Crystal, Symmetry, System, Functional, Remark, Result, experiment
Mn2Fr2BrCl5, "Amm2, No. 38", under uniaxial strain of +0.8% in the [100] direction, AM05+U, not the ground state, total magnetic moment per atom 1.0 μB/atom, -
normal spinel magnesium aluminate, -, ε_biax = -2% in the (110) plane, PET-OMAD-S (machine-learned potential), -, cell volume per atom 9 Å³/atom, unstrained MgAl2O4 (Fd-3m): volume 9.87 Å³/atom (diffraction)
HgCd4S3Te2, "R3m, No. 160", sheared by +6.75% between the [11-20] and [1-100] axes, PET-OMat-S (machine-learned potential), -, lowest zone-centre optic mode frequency (negative when imaginary) 19.41 cm-1, -
Rh9Ta2Zr, "P-3m1, No. 164", -, WC, -, electronic density of states near the Fermi level (within about 0.4 eV) 0.700 states/eV per atom, -
YAg, Pm-3m, -, DFT-PBEsol, doubtful: two programs disagree under PBEsol, ρ(300 K) 17 μΩ·cm, -
AgIn2S3I, Cm, -, TASK, doubtful, hole conductivity effective mass (directional harmonic mean) 1.438 m₀, -
CoWZrSi2, "F222, No. 22", -, DFT-PBEsol, -, electronic density of states near the Fermi level (within about 0.4 eV) 0.867 states/eV per atom; spin polarisation near the Fermi level -19.51 %; highest spin moment of any atom 0.868 μB, -
Zn3MgS2Se2, "R3m, No. 160", -, DFT (r2SCAN), -, lowest zone-centre optic mode frequency (negative when imaginary) 44.49 cm-1, -
GaAlB2Sb4, Pmm2, +3% biaxial strain in the (001) plane, AM05, -, cell volume per atom 24 Å³/atom, -
CrAuS2, "R-3m, No. 166", ε_biax = -2% in the (10-10) plane, r2SCAN50, -, calculated band-gap energy 4.5 eV, -
VNb2Mn3, P4/mmm, on the lattice of TaNb2Mn3, DFT (r2SCAN), -, electronic density of states near the Fermi level (within about 0.2 eV) 0.309 states/eV per atom, -
Ni2CdCa2, "Immm, No. 71", -, DFT-PBEsol, -, cell volume per atom 20 Å³/atom, -
Cd4S3O, "Cm, No. 8", -, DFT-PBEsol, doubtful: the gap is so narrow that the bands may be inverted, hole conductivity effective mass (directional harmonic mean) 0.153 m₀, -
Sn4Ni2Pd, "R-3m, No. 166", external pressure of 8 GPa, hybrid DFT (HSE06), -, calculated band-gap energy 0.0 eV, -
AuTa4, "Fmmm, No. 69", ε_biax = -3% in the (010) plane, PET-OMAD-S (machine-learned potential), -, cell volume per atom 17 Å³/atom, -
chromium(III) selenide, "R-3c, No. 167", -, r2SCAN+SOC, -, electronic density of states near the Fermi level (within about 0.2 eV) 0.067 states/eV per atom; highest spin moment of any atom 3.181 μB; maximum magnitude of the site-projected orbital moment 0.004 μB, "Cr2Se3 (R-3): ordered moment 2.6 μB (for Cr, 6.5 K, quoted from the magnetic structure study of Adachi et al.)"
Ti3S2Se3Te, "P3m1, No. 156", sheared by +1.8% between the [11-20] and [1-100] axes, r2SCAN+rVV10, without LO-TO splitting, top zone-centre optical mode 357 cm-1, -
SnReS4, Cm, -, r2SCAN+rVV10+SOC, -, cell volume per atom 20 Å³/atom, -
CuCoTi, "Cmcm, No. 63", -, hybrid DFT (HSE06), -, cell volume per atom 12 Å³/atom, -
RuAgZn2, Fm-3m, -, hybrid DFT (HSE06), -, elastic modulus C44 92.60 GPa; ν (Hill average) 0.307; polycrystalline longitudinal sound velocity 4.900 km s⁻¹; aggregate shear-wave velocity VS 2.587 km s⁻¹; Debye temperature ΘD from the average sound velocity 354.8 K, -
Zn2CuHf3, "P4/mmm, No. 123", -, MACE-MPA-0 (machine-learned potential), without LO-TO splitting, top zone-centre optical mode 158 cm-1, -
Hf3TeSe, "Cmcm, No. 63", -, r2SCAN+rVV10, doubtful: it includes the strain energy of another functional's geometry, heat of formation -0.9 eV per atom, -
Ta2Nb2CN, Pm, -, DFT-PBEsol, -, cell volume per atom 14 Å³/atom, -
AgScSe2, "R3m, No. 160", -, optB88-vdW, -, cell volume per atom 24 Å³/atom, -